Simulation summary

Within GLLB-SC, AlB$_{2}$P$_{3}$ [P3m1] (+1% [0001] uniaxial strain, lateral dimensions fixed) is found to have an electron band mass of 0.39 m_e.
Within DFT-r2SCAN, lutetium tantalate (LuTaO$_{4}$) [P$\bar{4}$m2] is found to have a ρ of 10.38 g/cm3, a nearest-neighbor distance averaged over all atoms of 2.077 Å, a lattice parameter a of 3.550 Å, a c of 5.328 Å and an average Lu-site bond length (4 nearest neighbors) of 2.144 Å. In the lab, LuTaO4 (phase not stated) shows a density of 9.75 g/cm³.
Within DFT-PBEsol, Li3Co2AgO6 [C2/m] (remark: doubtful) is found to have an electronic DOS in a window of about ±0.4 eV centered on the Fermi energy of 0.536 states/eV per atom and a spin polarization near E$_{F}$ of -13.09 %.
GeAs$_{2}$S$_{2}$Te$_{2}$ [Imm2] (pressurized to 4 GPa) was studied in DFT (LDA), where its atomic volume equals 22.0 Å3/atom.
Within PET-OMAD-S (machine-learned potential), Mg$_{2}$Al$_{5}$ [I4/mmm] (uniaxial strain ε = +2.4% along [110]) is found to have an E$_{strain}$ of 1.799 meV/atom and a uniaxial tensile stress (negative in compression) of 1.366 GPa.
An isolated sheet of germanium monosulfide (GeS) (uniaxial strain of +1.5% parallel to the shortest primitive vector, no Poisson relaxation) was studied in HSE06@PBE, where its computed energy band gap equals 2.55 eV.
PdNi3Sn4 [Pm] (+2% biaxial strain in the (100) plane) was studied in DFT (LDA) (remark: doubtful), where its E$_{strain}$ equals 4.160 meV/atom.
AlB5As6 [Amm2] was studied in rev-vdW-DF2 (remark: doubtful), where its electronic DOS in a window of about ±0.4 eV centered on the Fermi energy equals 0.060 states/eV per atom.
GeSiN$_{2}$O [Cm] (uniaxial strain ε = +3% along [010]) was studied in DFT (LDA), where its electron band mass equals 0.58 m_e.
Within SevenNet-0 (machine-learned potential), rocksalt zirconium carbide [Fm$\bar{3}$m] is found to have a bulk modulus K of 243 GPa. Experiment gives it a bulk modulus of 223 GPa (cubic, 293 K, polycrystal average from single-crystal data).
Ga4TeSeS2 [P3m1] was studied in PBE+D3(BJ), where its atomic volume equals 24.3 Å3/atom.
ordered MoSe$_{0.25}$Te$_{1.75}$ [P3m1] (+1% [1$\bar{1}$00] uniaxial strain, lateral dimensions fixed) was studied in DFT (LDA) (remark: doubtful: the gap is so narrow that the bands may be inverted), where its hole effective mass m$_{h}$* harmonically averaged over directions equals 1.152 m_e.
WNbS4 [P-6m2] (on the lattice of WVS4) was studied in r2SCAN+rVV10, where its electronic DOS in a window of about ±0.2 eV centered on the Fermi energy equals 0.395 states/eV per atom.
cadmium metasilicate (CdSiO$_{3}$) [Cm] was studied in SevenNet-0 (machine-learned potential), where its atomic volume equals 12.3 Å3/atom. As measured, CdSiO3 (P21/c) has a volume of 12.62 Å³/atom (293 K, diffraction).
boron arsenide (BAs) [P$\bar{6}$m2] was studied in DFT (LDA), where its C33 equals 21.82 GPa, its C44 equals 6.01 GPa and its ν$_{VRH}$ equals 0.237. When BAs (cubic, F-43m) is measured, the Poisson's ratio is 0.22.
Within MS2, CsCl-type TlBr [Pm-3m] (on the lattice of TlI) is found to have an electron band mass of 0.26 m_e. In the lab, unstrained TlBr (cubic, Pm-3m) shows an electron mass of 0.5 m_e (polaron).
Within DFT-r2SCAN, RbAgCuBr$_{4}$ [I$\bar{4}$m2] is found to have an electronic DOS in a window of about ±0.2 eV centered on the Fermi energy of 0.186 states/eV per atom.
Within PBE0@PBE, an isolated sheet of Al$_{4}$TeSe$_{2}$S (+4% in-plane uniaxial strain perpendicular to the shortest lattice vector, other dimensions fixed) is found to have a computed energy band gap of 2.84 eV.
Within DFT-r2SCAN, Pd$_{4}$Se [P$\bar{4}$2$_{1}$c] (uniaxial strain ε = +0.5% along [001]) is found to have a lattice parameter a of 5.267 Å, a c of 5.725 Å, a ρ of 10.55 g/cm3, a nearest-neighbor distance averaged over all atoms of 2.469 Å, a shortest center-to-vertex distance in the Pd coordination polyhedron of 2.469 Å and a maximum first-shell Pd–neighbour separation r$_{max}$ of 3.132 Å. Experiment gives unstrained Pd4Se (P-421c) a = 5.23, c = 5.646 Å and a density of 10.74 g/cm³ (pycnometry).
Hg$_{2}$PI [P3m1] was studied in SevenNet-0 (machine-learned potential), where its atomic volume equals 30.4 Å3/atom.
Within MACE-MPA-0 (machine-learned potential), CuAu-ordered GaSb$_{0.5}$As$_{0.5}$ [P$\bar{4}$m2] ((110)-plane biaxial strain: -1.6%) is found to have an E$_{strain}$ of 3.040 meV/atom and an average in-plane stress (tensile positive) of -1.150 GPa.
Within DFT-HSE06, Cu$_{6}$TaNbTe$_{8}$ [P$\bar{4}$2m] is found to have a computed direct band gap of 1.932 eV.
silver zinc tin sulfide (Ag$_{2}$ZnSnS$_{4}$) [I$\bar{4}$2m] was studied in DFT-PBEsol, where its VRH shear modulus G equals 18.90 GPa, its Hill-averaged Young's modulus equals 51.76 GPa, its energy difference ΔE with respect to the Pmn21 phase equals 7.04 meV/atom, its ν$_{VRH}$ equals 0.370, its longitudinal sound speed in the polycrystalline material equals 4.305 km s⁻¹ and its transverse wave speed c$_{T}$ in a polycrystalline solid equals 1.958 km s⁻¹.
Within rigid-ion Morse (force field), germanium dioxide (GeO$_{2}$) [P4$_{2}$/mnm] (with the lattice vectors of TiO$_{2}$) is found to have a bulk modulus K of 156 GPa. Experiment gives unstrained GeO2 (rutile, P42/mnm) a bulk modulus of 258 GPa (K' fixed at 7).